Computed values

| crystal | space group | case | functional | remark | result | expt. |
|---|---|---|---|---|---|---|
| AlAgSe₂O₈ | C2/m, #12 | - | r²SCAN | doubtful: two programs disagree under PBEsol | lattice constant c 7.238 Å | - |
| ScAgS₂ | P4̄m2, #115 | - | MACE-MPA-0+D3(BJ) (machine-learned potential) | - | elastic constant C11 84.51 GPa; elastic constant C12 49.67 GPa; elastic constant C13 53.56 GPa; elastic constant C33 54.61 GPa; elastic constant C44 -27.13 GPa | - |
| RhIrSrS₆ | P312, #149 | - | GGA-PBEsol | - | lowest optical phonon at the zone centre (negative if imaginary) -69.80 cm⁻¹ | - |
| barium pernitride | C2/c, #15 | - | HSE | - | density of states within about 0.2 eV of the Fermi level 0.401 states/eV per atom | - |
| Ba₃BN₃ | P4/mmm, #123 | - | GGA-PBEsol | - | energy of formation -0.89 eV per atom | - |
| CdPb₄Se₅ | I4/m, #87 | - | r²SCAN | - | density 7.854 g/cm³; mean distance to the nearest neighbour 2.926 Å; lattice constant a 9.598 Å; lattice constant c 6.132 Å; mean distance from Se to its 6 nearest neighbours 3.048 Å | - |
| CoIrTiGe | I4̄m2, #119 | - | r²SCAN | without LO-TO splitting | top optical phonon 297 cm⁻¹ | - |
| tin diselenide | R3̄m, #166 | P = 4.5 GPa | vdW-DF-cx | - | lowest optical phonon at the zone centre (negative if imaginary) 117.3 cm⁻¹ | - |
| AlBNP | Pmc2₁, #26 | (001) plane strained biaxially by +2% | GGA-PBEsol | - | calculated smallest direct gap 0.721 eV | - |
| TiTaSi₂C₄ | P3m1, #156 | - | GGA-PBEsol | - | energy of formation -0.07 eV per atom | - |
| Sc3Pt2 | P-3m1 | - | PET-MAD-S 1.6 (machine-learned potential) | - | shear modulus (Hill average) 41.08 GPa; Young's modulus (Hill average) 109.4 GPa; elastic constant C11 160.2 GPa; elastic constant C12 80.69 GPa; elastic constant C13 84.96 GPa; elastic constant C33 152.9 GPa | - |
| PbGe5Si2 | Pmm2 | - | GFN1-xTB (tight binding) | - | elastic Debye temperature 254.2 K | - |
| FeB-type hafnium monosilicide | - | - | HSE | doubtful: it includes the strain energy of another functional's geometry | energy relative to the Cmcm structure -7.67 meV/atom | - |
| MnCo | Pm-3m | - | LDA | - | net moment 1.95 μB per atom | - |
| orthorhombic bismuth metasilicate | Cmc2₁, #36 | -3% axial strain in the [100] direction | DD-r2SCANH | - | calculated band gap 4.60 eV | - |
| RuLaSr | Cmcm, #63 | - | HSE | - | density of states within about 0.2 eV of the Fermi level 0.974 states/eV per atom | - |
| Li₂SrSiTe₄ | I4̄2m, #121 | (001) in-plane biaxial strain of +2.4%, no out-of-plane cell relaxation | GGA-PBEsol | - | energy relative to the unstrained cell 7.173 meV/atom; mean in-plane stress, positive in tension 1.542 GPa | - |
| RuHf₂Ta₂ | I4/mmm, #139 | - | GGA-PBEsol | - | resistivity at 300 K 49.4 μΩ cm | - |
| CuNi₂Ru | P6̄m2, #187 | (112̄0) plane strained biaxially by +1% | r2SCAN+rVV10 | - | density of states within about 0.2 eV of the Fermi level 0.989 states/eV per atom; mean Fermi velocity 3.455 10⁵ m/s; energy relative to the unstrained cell 2.991 meV/atom; mean in-plane stress, positive in tension 4.010 GPa | - |
| Fr₂SbIBr₄ | I4mm, #107 | - | HSE | - | calculated band gap 3.33 eV | - |
| RuLaBa₂O₆ | R3̄, #148 | - | SevenNet-0 (machine-learned potential) | not the ground state | energy of formation -2.41 eV per atom | - |
| HgCu2SiS2Se2 | Fmm2 | - | GGA-PBEsol | - | shear modulus (Hill average) 26.67 GPa; Young's modulus (Hill average) 71.57 GPa; Poisson's ratio (Hill average) 0.342; longitudinal speed of sound in a polycrystal 4.348 km/s; transverse speed of sound in a polycrystal 2.132 km/s | - |
| MgLiCuSnS4 | I-4 | +3% biaxial strain in the (001) plane, other dimensions held | GGA-PBEsol | - | energy relative to the unstrained cell 13.06 meV/atom; mean in-plane stress, positive in tension 3.128 GPa | - |
| ZnIr₃ | P4/mmm, #123 | - | HSE | - | elastic constant C13 198.4 GPa; elastic constant C33 370.4 GPa; elastic constant C44 134.5 GPa; Poisson's ratio (Hill average) 0.277; longitudinal speed of sound in a polycrystal 4.988 km/s; transverse speed of sound in a polycrystal 2.769 km/s | - |
| Co₂LaB₂ | Fddd, #70 | - | GGA-PBEsol | - | resistivity at 300 K 31.5 μΩ cm | Co2LaB2 (I4/mmm): resistivity 70 μΩ cm (polycrystal, 300 K, DC four-probe) |
| AlGaSrS₄ | P4/nbm, #125 | - | HSE | - | lowest optical phonon at the zone centre (negative if imaginary) 57.90 cm⁻¹ | - |
| HfSe | P6₃/mmc, #194 | - | SOGGA11 | - | volume 19.5 Å³ per atom | - |
| AgCaSr₂ | P4mm, #99 | - | SevenNet-0 (machine-learned potential) | - | shear modulus (Hill average) 8.50 GPa; Young's modulus (Hill average) 22.34 GPa; elastic constant C11 34.48 GPa; elastic constant C12 9.88 GPa; elastic constant C13 14.47 GPa; elastic constant C33 33.34 GPa | - |
| NiPt | C2/m | - | HSE | - | volume 13.6 Å³ per atom | - |
| Ca2ZnNi2 | Immm | +1.6% biaxial strain in the (100) plane | r²SCAN | - | longest distance from Zn to its first shell of neighbours 2.455 Å; strain normal to the (100) plane -1.425 % | - |
| TaB2 | I41/amd | - | MACE-MPA-0 (machine-learned potential) | - | volume 9.1 Å³ per atom | TaB2 (P6/mmm): volume 8.93 Å³/atom (diffraction) |
| TiCsO₆Cl | P312, #149 | (0001) plane strained biaxially by +2.4% | GGA-PBEsol | - | lowest optical phonon at the zone centre (negative if imaginary) 12.15 cm⁻¹ | - |